| Compound | Space group | Functional | Remark | V/N [Å³/atom] | observed |
|---|---|---|---|---|---|
| Lu1 Nb1 O4 | No. 13 | r2SCAN | - | 11.8 | - |
| K2RuCl4Br2 | I4/mmm | PBEsol | - | 26.4 | - |
| Co5 Mo1 Nb1 Pt1 | No. 1 | PET-OMat-S (machine-learned potential) | - | 12.5 | - |
| Co3 Ni3 Pd1 Pt1 | No. 69 | EAM (force field) | - | 11.9 | - |
| Cr2 Ta1 | No. 141 | PET-OMat-S (machine-learned potential) | - | 13.9 | Cr2 Ta1 (P63/mmc): volume 14.11 Å³/atom (diffraction) |
| ordered ScAl₀.₅In₀.₅Se₃ | No. 8 | HSE06+D3 | doubtful: this method may have relaxed the cell to another structure than the given one | 24.6 | - |
| B2 C1 Lu1 | No. 55 | PET-MAD-S 1.6 (machine-learned potential) | - | 10.2 | - |
| ordered CaPb₂TeSe₁.₅S₀.₅ | No. 47 | PET-OMat-S (machine-learned potential) | - | 30.5 | - |
| Au1 Cu1 Sn1 | No. 139 | PBEsol | - | 17.7 | - |
| BaGaF5 | C2/c | HSE06 | - | 17.6 | BaGaF5 (P212121): volume 14.02 Å³/atom (diffraction) |
| ordered Hg₀.₅Zn₀.₅Se₀.₂₅Te₀.₇₅ | No. 1 | Stillinger-Weber (force field) | - | 29.5 | - |
| La8 N1 P3 S3 | No. 166 | PBEsol | - | 26.4 | - |
| IrCoNiAl3 | Amm2 | r2SCAN | - | 12.4 | - |
| Er1 Si1 Ti1 | No. 129 | r2SCAN | doubtful | 20.6 | - |
| Ti2WNi | P4/mmm | r2SCAN | - | 14.7 | - |
| Zr6InC | R-3 | r2SCAN | - | 21.1 | - |
| Zn2Si2As3P | C2 | PBEsol | - | 20.7 | - |
| Be1 Hg1 S4 Zn2 | No. 160 | PBEsol | - | 19.3 | - |
| Ce1 Li2 N2 | No. 164 | r2SCAN | - | 12.0 | - |
| Ge3 Nb4 V1 | No. 140 | r2SCAN | - | 16.0 | - |
| Mo4 Nb1 Ti1 | No. 65 | PET-OMat-S (machine-learned potential) | - | 16.2 | - |
| Co3 Ge2 Mo1 Si2 | No. 1 | PBEsol | - | 12.4 | - |
| ordered Ti₄Sn₀.₅Ge₀.₅N₂O | No. 44 | PBEsol | - | 11.4 | - |
| Co1 Ni1 Si2 Zr2 | No. 26 | PET-OMat-S (machine-learned potential) | - | 14.9 | - |